DFT results

Q: What does r²SCAN+rVV10 give for Lu4TaNb3O16 in P2?
A: The enthalpy of formation is -3.51 eV/atom.

Q: What does r2SCAN give for B2 ScPd?
A: The enthalpy of formation is -0.91 eV/atom.
Measurements on ScPd (Pm-3m) find a formation enthalpy of -178 kJ/mol, or -0.925 eV per atom (give or take 0.023, by direct synthesis calorimetry).

Q: What does r²SCAN+rVV10 give for Mg2SnSe4 in I-4, No. 82?
A: The enthalpy of formation is -0.97 eV/atom.

Q: What does r2SCAN give for K2Mo3S13 in Cm, No. 8?
A: The enthalpy of formation is -0.70 eV/atom.

Q: What does r2SCAN give for Li7Rh in I41/amd, No. 141?
A: The enthalpy of formation is -0.01 eV/atom.

Task: estimate the PBE result for TiFe2As in I4/mmm, No. 139.
Answer: enthalpy of formation -0.34 eV/atom

Q: What does r²SCAN+rVV10 give for KTl2PdCl5 in Imm2, No. 44?
A: The enthalpy of formation is -1.26 eV/atom.

Q: What does r2SCAN give for As4S in Cmcm, No. 63?
A: The enthalpy of formation is -0.03 eV/atom.

Q: What does PBE give for NiB3P5 in Pmma, No. 51?
A: The enthalpy of formation is -0.35 eV/atom.

Q: What does r2SCAN give for Ba2MgReO6 in Fm-3m, No. 225?
A: The enthalpy of formation is -2.71 eV/atom.

Q: What does r2SCAN give for Y5Co2Te2 in Cmcm, No. 63?
A: The enthalpy of formation is -0.78 eV/atom.

Q: What does r2SCAN give for NiCrOs2O8 in Cmmm, No. 65?
A: The enthalpy of formation is -1.42 eV/atom.

Q: What does PBE give for orthorhombic perovskite LuCoO3?
A: The enthalpy of formation is -2.24 eV/atom.

Task: estimate the r2SCAN result for LaY4N5 in C2/m, No. 12.
Answer: enthalpy of formation -1.84 eV/atom

Task: estimate the r²SCAN+rVV10 result for CsVBr3 in P63/mmc, No. 194.
Answer: enthalpy of formation -1.67 eV/atom

Task: estimate the r²SCAN+rVV10 result for Na2Mn2OS2 in I4/mmm, No. 139.
Answer: enthalpy of formation -1.44 eV/atom